First-principles data

Hf3ZrO8 (Amm2, no. 38), +3.38% [010]/[100] shear strain by GLLB-SC => theoretical Eg 7.42 eV
In2GaPSb2 (Imm2, no. 44), +1.8% [100]/[001] shear strain by mBJ (remark: doubtful: so small a gap may close between the k-points) => theoretical Eg 0.09 eV
SnO (tin(II) oxide), ultrathin sheet, biaxial strain ε∥ = +2.4% by PBEsol => theoretical Eg 2.75 eV
CdZnSSe (R3m, no. 160) by PBEsol => theoretical Eg 1.07 eV; vs measured: Cd0.5Zn0.5S0.5Se0.5 (wurtzite, P63mc): band gap = 2.45 eV (film, 300 K, optical transmission)
3R-moly disulfide (R3m, no. 160), +0.75% [0001]/[11-20] shear strain by HSE06@PBE => theoretical Eg 1.24 eV
HfMoTiN3 (Imm2, no. 44) by LDA => theoretical Eg 0.00 eV
Zn2SSe (P3m1, no. 156) by RPBE => theoretical Eg 1.42 eV
Bi3InS3Se3 (R3m, no. 160), +1% biaxial strain parallel to (001) by r2SCAN+D4 => theoretical Eg 0.66 eV
ScN (P63/mmc), +3.38% shear strain between [0001] and [1-100] by HSE06 => theoretical Eg 1.42 eV; vs measured: unstrained ScN (Fm-3m): band gap = 0.9 eV
Mo7CrN8 (P3m1), +3.6% biaxial strain in the (0001) plane, other dimensions held by WC => theoretical Eg 0.00 eV
TaMoS4, sheet, on the lattice of TaMoSe4 by PBEsol => theoretical Eg 0.00 eV
CdI2 (cadmium diiodide), ultrathin sheet by PBEsol => theoretical Eg 2.44 eV